DFT results

Formula  Space group  System  Functional  Result  experiment
rhombohedral PtNiTe$_{2}$  R3m, no. 160  +1.5% isotropic strain within the (0001) plane  PBE+D3(BJ)  unit-cell parameter a 3.939 Å; lattice parameter c 18.60 Å; mass per unit volume 10.14 g/cc; mean NN distance 2.555 Å; shortest Pt–X distance (X in the first shell) 2.603 Å; longest center-to-vertex distance in the Pt coordination polyhedron 2.625 Å  -
hexagonal AgCr$_{3}$F$_{10}$  P6$_{3}$mc, no. 186  -  PBE+U  unit-cell parameter a 7.000 Å; lattice parameter c 10.38 Å  -
cubic LaFe$_{7}$O$_{12}$  Im$\bar{3}$, no. 204  -  PBE+U  unit-cell parameter a 7.578 Å  -
monoclinic ZrGeSi$_{4}$N$_{8}$  Pm, no. 6  +2% uniaxial deformation along [001]  GGA-PBE  unit-cell parameter a 7.917 Å; cell parameter along the b axis 3.027 Å; lattice parameter c 8.117 Å; mass per unit volume 3.798 g/cc; mean NN distance 1.778 Å; shortest Ge–X distance (X in the first shell) 1.883 Å  -
SnGe9  Imm2  -2% biaxial strain in the (100) plane  r²SCAN  unit-cell parameter a 4.116 Å; cell parameter along the b axis 19.98 Å; lattice parameter c 5.648 Å; mass per unit volume 5.521 g/cc; mean NN distance 2.439 Å; shortest Sn–X distance (X in the first shell) 2.575 Å  -
Cu2GeP2Cl2  Fmm2  -  GGA-PBE  unit-cell parameter a 6.463 Å; cell parameter along the b axis 7.196 Å; lattice parameter c 12.76 Å; mass per unit volume 3.723 g/cc; mean NN distance 2.322 Å  -
orthorhombic CoRhNi$_{2}$Cu$_{2}$  Pmm2, no. 25  -  GGA-PBEsol  unit-cell parameter a 2.543 Å; cell parameter along the b axis 3.510 Å; lattice parameter c 7.622 Å; mass per unit volume 9.920 g/cc; mean NN distance 2.461 Å  -
monoclinic PbNi$_{2}$TlF$_{9}$  C2/c, no. 15  -  PBE+U  unit-cell parameter a 6.777 Å; cell parameter along the b axis 13.70 Å; lattice parameter c 7.851 Å; β (conventional cell) 90.80 degrees  -
rhombohedral Pt$_{3}$Pb$_{2}$TeS  R3m, no. 160  -0.75% isotropic strain within the (0001) plane  GGA-PBE  unit-cell parameter a 6.262 Å; lattice parameter c 14.62 Å; mass per unit volume 11.63 g/cc; mean NN distance 2.569 Å; shortest Te–X distance (X in the first shell) 2.605 Å; longest center-to-vertex distance in the Te coordination polyhedron 2.605 Å  -
rhombohedral BaSb$_{2}$Cr$_{2}$O$_{8}$  R$\bar{3}$, no. 148  -  PBE+U  unit-cell parameter a 5.348 Å; lattice parameter c 23.20 Å  -
Sn3Ge3Si6N16  P1  -0.75% biaxial strain in the (010) plane  r²SCAN  unit-cell parameter a 5.931 Å; cell parameter along the b axis 8.156 Å; lattice parameter c 8.084 Å; mass per unit volume 4.711 g/cc; mean NN distance 1.762 Å; shortest Ge–X distance (X in the first shell) 1.803 Å  -
hexagonal MoSn$_{2}$  P6$_{2}$22, no. 180  +0.8% isotropic strain within the (0001) plane  GGA-PBEsol  unit-cell parameter a 5.220 Å; lattice parameter c 7.375 Å; mass per unit volume 9.544 g/cc; mean NN distance 2.877 Å; shortest Sn–X distance (X in the first shell) 2.877 Å; longest center-to-vertex distance in the Sn coordination polyhedron 3.067 Å  -
orthorhombic CuGaSe$_{2}$  Pmn2$_{1}$, no. 31  +1% isotropic strain within the (100) plane  LDA  unit-cell parameter a 3.907 Å; cell parameter along the b axis 7.876 Å; lattice parameter c 5.565 Å; mass per unit volume 5.648 g/cc; mean NN distance 2.359 Å; shortest Ga–X distance (X in the first shell) 2.348 Å  unstrained CuGaSe2 (chalcopyrite, I-42d): density = 5.56 g/cm³
SnSi2CGe2  Imm2  +3.6% biaxial strain in the (100) plane  GGA-PBE  unit-cell parameter a 3.789 Å; cell parameter along the b axis 11.73 Å; lattice parameter c 5.621 Å; mass per unit volume 4.414 g/cc; mean NN distance 2.169 Å; shortest Sn–X distance (X in the first shell) 2.326 Å  -
tetragonal ordered MgSn$_{0.5}$Si$_{0.5}$N$_{2}$  I$\bar{4}$, no. 82  -2% isotropic strain within the (001) plane  GGA-PBEsol  unit-cell parameter a 4.617 Å; lattice parameter c 9.036 Å; mass per unit volume 4.336 g/cc; mean NN distance 1.877 Å; shortest N–X distance (X in the first shell) 1.762 Å; longest center-to-vertex distance in the N coordination polyhedron 1.762 Å  -
monoclinic ordered Ga$_{0.5}$Al$_{0.5}$P$_{0.75}$As$_{0.25}$  Cm, no. 8  +1% uniaxial deformation along [001]  GGA-PBE  unit-cell parameter a 14.61 Å; cell parameter along the b axis 3.913 Å; lattice parameter c 6.863 Å; mass per unit volume 3.465 g/cc; mean NN distance 2.399 Å; shortest Ga–X distance (X in the first shell) 2.400 Å  -
orthorhombic HoEu$_{2}$Rh$_{2}$Ge$_{3}$  Cmcm, no. 63  -  PBE+U  unit-cell parameter a 4.281 Å; cell parameter along the b axis 11.90 Å; lattice parameter c 14.08 Å  -
cubic Pd$_{2}$LiBi  Fm$\bar{3}$m, no. 225  -  GGA-PBEsol  unit-cell parameter a 6.446 Å; mass per unit volume 10.63 g/cc; mean NN distance 2.791 Å  -
orthorhombic ordered Ga$_{0.6}$Al$_{0.4}$As$_{0.4}$Sb$_{0.6}$  Imm2, no. 44  -  GGA-PBEsol  unit-cell parameter a 4.207 Å; cell parameter along the b axis 21.01 Å; lattice parameter c 5.938 Å; mass per unit volume 4.924 g/cc; mean NN distance 2.522 Å  -
orthorhombic ZrSi$_{2}$O$_{6}$  C222, no. 21  under an applied pressure of 4 GPa  GGA-PBE  unit-cell parameter a 5.169 Å; cell parameter along the b axis 9.782 Å; lattice parameter c 5.997 Å; mass per unit volume 2.666 g/cc; mean NN distance 1.660 Å; average nearest-neighbor distance at the 4-coordinate Zr site 1.935 Å  -
hexagonal NdFeNi$_{4}$  P$\bar{6}$m2, no. 187  -  GGA-PBEsol  unit-cell parameter a 4.886 Å; lattice parameter c 3.896 Å; mass per unit volume 8.966 g/cc; mean NN distance 2.474 Å; shortest Fe–X distance (X in the first shell) 2.406 Å; longest center-to-vertex distance in the Fe coordination polyhedron 2.406 Å  -
tetragonal LiNd$_{2}$Co$_{2}$  P4/mbm, no. 127  -  GGA-PBE  unit-cell parameter a 7.348 Å; lattice parameter c 3.957 Å  -
orthorhombic WTiC  Pna2$_{1}$, no. 33  +1.5% isotropic strain within the (001) plane  GGA-PBE  unit-cell parameter a 5.337 Å; cell parameter along the b axis 6.126 Å; lattice parameter c 4.721 Å; mass per unit volume 10.49 g/cc; mean NN distance 2.122 Å; shortest W–X distance (X in the first shell) 2.118 Å  -
rhombohedral LaLuAl$_{2}$O$_{6}$  R3, no. 146  +1% isotropic strain within the (0001) plane  GGA-PBE  unit-cell parameter a 5.386 Å; lattice parameter c 13.06 Å; mass per unit volume 7.040 g/cc; mean NN distance 1.999 Å; shortest Al–X distance (X in the first shell) 1.912 Å; longest center-to-vertex distance in the Al coordination polyhedron 1.972 Å  -
orthorhombic InCr$_{3}$Ga$_{2}$O$_{9}$  Cmcm, no. 63  -  PBE+U  unit-cell parameter a 9.680 Å; cell parameter along the b axis 5.797 Å; lattice parameter c 12.03 Å  -
monoclinic Mg$_{3}$N$_{2}$O$_{8}$  P2$_{1}$/c, no. 14  +2% uniaxial deformation along [001]  GGA-PBE  unit-cell parameter a 4.677 Å; cell parameter along the b axis 8.379 Å; lattice parameter c 8.764 Å; mass per unit volume 2.645 g/cc; mean NN distance 1.534 Å; shortest Mg–X distance (X in the first shell) 1.999 Å  -
tetragonal Ta$_{5}$Ge$_{3}$  I4/mcm, no. 140  +0.5% uniaxial deformation along [110]  GGA-PBE  unit-cell parameter a 6.677 Å; lattice parameter c 12.08 Å; mass per unit volume 13.84 g/cc; mean NN distance 2.651 Å; shortest Ge–X distance (X in the first shell) 2.576 Å; longest center-to-vertex distance in the Ge coordination polyhedron 3.021 Å  unstrained Ta5Ge3 (α, I4/mcm): a = 6.599, c = 12.01 Å
orthorhombic AgCuS  Cmcm, no. 63  +1.2% uniaxial deformation along [100]  r²SCAN  unit-cell parameter a 3.984 Å; cell parameter along the b axis 6.715 Å; lattice parameter c 8.221 Å; mass per unit volume 6.145 g/cc; mean NN distance 2.319 Å; shortest Cu–X distance (X in the first shell) 2.260 Å  AgCuS (Cmcm): a = 4.06, b = 6.66, c = 7.99 Å (diffraction, on the paper's own axes); unstrained AgCuS (stromeyerite, Cmcm): density = 6.26 g/cm³ (calculated from X-ray cell)
monoclinic Hf$_{2}$TiCrN$_{4}$  P2/m, no. 10  -  GGA-PBE  unit-cell parameter a 5.268 Å; cell parameter along the b axis 3.135 Å; lattice parameter c 5.424 Å; mass per unit volume 10.12 g/cc; mean NN distance 2.171 Å; β (conventional cell) 110.2 degrees  -
rhombohedral Ta$_{6}$NbC$_{7}$  R$\bar{3}$m, no. 166  +1% isotropic strain within the (0001) plane  GGA-PBEsol  unit-cell parameter a 3.174 Å; lattice parameter c 53.49 Å; mass per unit volume 13.48 g/cc; mean NN distance 2.229 Å; shortest Ta–X distance (X in the first shell) 2.221 Å; longest center-to-vertex distance in the Ta coordination polyhedron 2.235 Å  -
monoclinic In$_{3}$NPAs  Cm, no. 8  -  GGA-PBE  unit-cell parameter a 13.48 Å; cell parameter along the b axis 4.040 Å; lattice parameter c 5.681 Å; mass per unit volume 5.497 g/cc; mean NN distance 2.346 Å; β (conventional cell) 114.9 degrees  -
trigonal ordered WSe$_{1.5}$Te$_{0.5}$  P3m1, no. 156  +1% isotropic strain within the (0001) plane  rev-vdW-DF2  unit-cell parameter a 3.392 Å; lattice parameter c 13.29 Å; mass per unit volume 9.182 g/cc; mean NN distance 2.588 Å; shortest Te–X distance (X in the first shell) 2.723 Å; longest center-to-vertex distance in the Te coordination polyhedron 2.723 Å  -